DFT results

| Formula | Space group | Theory | Mean atomic volume [Å³/atom] | lab value |
|---|---|---|---|---|
| PtGaGe | F-43m | r²SCAN+SOC | 18 | - |
| Zn2GeO4 | R-3 | SevenNet-l3i5 (machine-learned potential) | 14 | volume 13.41 Å³/atom (diffraction) |
| Y2CuAgSe4 | Pm | PBEsol | 24 | - |
| BaSrSnTiO6 | F-43m | MACE-MPA-0 (machine-learned potential) | 13 | - |
| ordered Hf0.25Zr0.5Ti0.25O2 | C222 | r2SCAN | 13 | - |
| RuIr | P-3m1 | r2SCAN | 14 | - |
| ordered Cd0.75Hg0.25S | Amm2 | Stillinger-Weber (force field) | 27 | - |
| Pd4Ag3 | Immm | OFR2 | 15 | - |
| Mg3PdZn | C2/m | r2SCAN | 17 | - |
| TaWCo4 | P6_3mc | r2SCAN | 12 | - |
| Sn2PtSe2S4 | Cm | r²SCAN+D3(BJ) | 23 | - |
| BaCuO4 | P-1 | HSE06 | 14 | - |